DFT results

## rock-salt lead telluride
DFT-LDA results
mean atomic volume: 32.1 Å3/atom
lab value: volume 33.61 Å³/atom (298 K, diffraction)

## 4H-silicon carbide, +3% uniaxial deformation along [0001], cell otherwise fixed
DFT (PBEsol) results
computed energy band gap: 1.93 eV
lab value: unstrained SiC (4H, P63mc): band gap 3.23 eV (300 K)

## ZrCo2 (Fd-3m)
DFT (PBEsol) results
mean atomic volume: 13.1 Å3/atom
lab value: volume 13.89 Å³/atom (diffraction)

## Nb3Cr3Ga2 (Pmm2)
optB88-vdW results
magnetic moment per atom: 0.02 μ_B/atom

## antimony trisulfide (R-3m)
SevenNet-l3i5+D3(BJ) (machine-learned potential) results
elastic tensor component C44: 32.51 GPa
isotropic Poisson ratio (VRH): 0.312

## In4Ga2P3Sb2As (Cm)
RPBE results
computed energy band gap: 0.00 eV

## Co2Ga (Cmmm)
DFT (PBEsol) results
volumetric mass density: 9.186 g/cc
mean NN distance: 2.350 Å
unit cell dimension a: 3.918 Å
unit-cell edge length b: 6.826 Å
c lattice constant: 2.535 Å
mean distance between the cobalt site and the 11 closest atoms: 2.497 Å

## Sc2InGaO6 (R-3), R-3 ordering, 0% unlike pairs
DFT (PBEsol) results
volumetric mass density: 5.389 g/cc
mean NN distance: 2.016 Å
unit cell dimension a: 5.292 Å
c lattice constant: 28.23 Å